DFT results

K2 Mg1 Na2 P4 Zn3 (space group No. 42) was studied in r²SCAN+D3(BJ)-ATM, where its volume equals 21.1 Å³/atom. Within r²SCAN+D3(BJ), skippenite (Bi2Se2Te) (ε_biax = -0.75% in the (0001) plane) is found to have a volume of 30.6 Å³/atom. Experimentally, unstrained Bi2Se2Te (R-3m) has a volume of 29.43 Å³/atom (diffraction). carborundum (space group No. 44) was studied in PET-MAD-S 1.6 (machine-learned potential), where its volume equals 10.7 Å³/atom. Experiment gives SiC (24-layer polytype, R3m) a volume of 10.37 Å³/atom (diffraction). the Ti-Ir compound TiIr (space group No. 65) was studied in r²SCAN+rVV10, where its volume equals 14.7 Å³/atom. When TiIr (P4/mmm) is measured, the volume is 14.74 Å³/atom (diffraction). SrGeS2 (space group R-3m) was studied in PBEsol, where its volume equals 23.1 Å³/atom. Within AM05, Al1 As5 Ga1 In2 Sb1 (space group No. 8) is found to have a volume of 26.6 Å³/atom. Within PET-MAD-S 1.6 (machine-learned potential), the Cu-Al-Ga compound Cu6AlGa (space group No. 187) is found to have a volume of 12.1 Å³/atom. Hg3 S4 Se2 Zn3 (space group No. 8) was studied in PBEsol, where its volume equals 23.2 Å³/atom. the Zr-Ag-Ni compound ZrAgNi4 (space group No. 216) was studied in HSE06, where its volume equals 13.0 Å³/atom. Within rVV10, C2 I1 N1 O1 (space group No. 2) (at 8 gigapascals) is found to have a volume of 14.8 Å³/atom. the V-Mo-Pd compound V2MoPd (space group No. 129) was studied in r2SCAN, where its volume equals 14.3 Å³/atom. Within HSE06, ZrCu2 (space group Cmcm) is found to have a volume of 15.9 Å³/atom.